Simulation summary

We ran SCAN on galena (PbS) (Fm-3m) and found that its G_VRH is 32.76 GPa, its E_VRH is 82.88 GPa, its elastic stiffness coefficient c11 is 141.3 GPa, its elastic stiffness coefficient c12 is 17.54 GPa, its elastic stiffness coefficient c44 is 20.79 GPa and its νH is 0.265. In experiments on it, the shear modulus is 31.9 GPa (295 K, Voigt-Reuss-Hill average of measured elastic constants), the Young's modulus is 70.2 GPa (300 K, from measured sound speeds, ultrasonic pulse-echo), the C11 is 127 GPa (rock salt, 300 K), the C12 is 29.8 GPa (300 K), the C44 is 25 GPa (single crystal) and the Poisson's ratio is 0.28 (rock salt, ultrasonic sound velocity).
We ran DFT-LDA on PbSiO4 (Cmmm) and found that its G_VRH is 58.63 GPa, its E_VRH is 161.5 GPa, its νH is 0.377, its longitudinal wave speed cL in a polycrystal is 6.163 km/s, its shear sound speed (polycrystalline) is 2.737 km/s and its Debye temperature derived from elastic moduli is 418.8 K.
When BiCdLi (F-43m) (constrained to the LiMgBi lattice) is calculated with vdW-DF-cx (remark: doubtful: the differences between the cells may be largely numerical noise or rounding), the G_VRH is 14.00 GPa, the E_VRH is 37.42 GPa, the elastic stiffness coefficient c11 is 50.42 GPa, the elastic stiffness coefficient c12 is 31.91 GPa and the elastic stiffness coefficient c44 is 18.48 GPa.
When PtNbTi2 (Fm-3m) is calculated with PET-OMat-S (machine-learned potential), the G_VRH is 62.52 GPa, the E_VRH is 166.7 GPa, the elastic stiffness coefficient c11 is 273.2 GPa, the elastic stiffness coefficient c12 is 113.5 GPa, the elastic stiffness coefficient c44 is 53.06 GPa and the νH is 0.333.
When AlGa2In3Sb6 (Cm) is calculated with MACE-MPA-0+D3(BJ) (machine-learned potential), the G_VRH is 20.49 GPa and the E_VRH is 53.95 GPa.
When Ni2Pt3Fe (Pmmm) is calculated with EAM (force field), the G_VRH is 55.95 GPa and the E_VRH is 154.3 GPa.
We ran PET-MAD-S 1.6 (machine-learned potential) on WRuC2 (P3m1) and found that its G_VRH is 16.51 GPa, its E_VRH is 48.51 GPa, its elastic stiffness coefficient c11 is 296.3 GPa, its elastic stiffness coefficient c12 is 211.7 GPa, its elastic stiffness coefficient c13 is 241.2 GPa and its elastic stiffness coefficient c33 is 416.5 GPa.
When AgCo3 (Imm2) is calculated with EAM (force field), the G_VRH is 37.21 GPa, the E_VRH is 103.2 GPa, the νH is 0.386, the longitudinal wave speed cL in a polycrystal is 4.669 km/s, the shear sound speed (polycrystalline) is 2.009 km/s and the Debye temperature derived from elastic moduli is 288.8 K.
When GeC7 (P-43m) is calculated with PET-OMat-S (machine-learned potential), the G_VRH is 287.0 GPa, the E_VRH is 657.7 GPa, the elastic stiffness coefficient c11 is 640.3 GPa, the elastic stiffness coefficient c12 is 144.1 GPa, the elastic stiffness coefficient c44 is 316.4 GPa and the νH is 0.146.
We ran PET-OMat-S (machine-learned potential) on Mo3B (Cmcm) and found that its G_VRH is 106.8 GPa, its E_VRH is 282.3 GPa, its νH is 0.322, its longitudinal wave speed cL in a polycrystal is 6.585 km/s, its shear sound speed (polycrystalline) is 3.377 km/s and its Debye temperature derived from elastic moduli is 476.0 K.
We ran PET-OMat-S (machine-learned potential) on Mg3SSe2 (I-4m2) and found that its G_VRH is 16.55 GPa, its E_VRH is 44.52 GPa, its elastic stiffness coefficient c11 is 75.22 GPa, its elastic stiffness coefficient c12 is 27.56 GPa, its elastic stiffness coefficient c13 is 41.28 GPa and its elastic stiffness coefficient c33 is 60.28 GPa.
When 2H-WSSe (P63mc) is calculated with PBE+D3(BJ), the G_VRH is 47.86 GPa, the E_VRH is 114.4 GPa, the elastic stiffness coefficient c11 is 227.2 GPa, the elastic stiffness coefficient c12 is 44.18 GPa and the elastic stiffness coefficient c13 is 12.20 GPa.
When InY3O (Pm-3m) is calculated with MACE-MPA-0 (machine-learned potential), the G_VRH is 46.38 GPa, the E_VRH is 114.2 GPa, the elastic stiffness coefficient c11 is 126.9 GPa, the elastic stiffness coefficient c12 is 42.62 GPa, the elastic stiffness coefficient c44 is 49.43 GPa and the νH is 0.231.
When Sn2Si3Ge5 (Imm2) is calculated with SevenNet-0 (machine-learned potential), the G_VRH is 16.62 GPa, the E_VRH is 45.22 GPa, the νH is 0.360, the theoretical Vickers hardness (Hv, empirical model) is 2.510 GPa, the longitudinal wave speed cL in a polycrystal is 4.058 km/s and the shear sound speed (polycrystalline) is 1.898 km/s.
We ran EAM (force field) on Fe5Pd (P-6m2) and found that its G_VRH is 37.85 GPa, its E_VRH is 102.5 GPa, its elastic stiffness coefficient c11 is 176.5 GPa, its elastic stiffness coefficient c12 is 118.6 GPa, its elastic stiffness coefficient c13 is 65.39 GPa and its elastic stiffness coefficient c33 is 206.3 GPa.
We ran PBE+D3(BJ) on PtS2 (P-3m1) and found that its G_VRH is 49.33 GPa, its E_VRH is 116.7 GPa, its elastic stiffness coefficient c11 is 231.2 GPa, its elastic stiffness coefficient c12 is 65.08 GPa, its elastic stiffness coefficient c13 is 31.69 GPa and its elastic stiffness coefficient c33 is 38.73 GPa.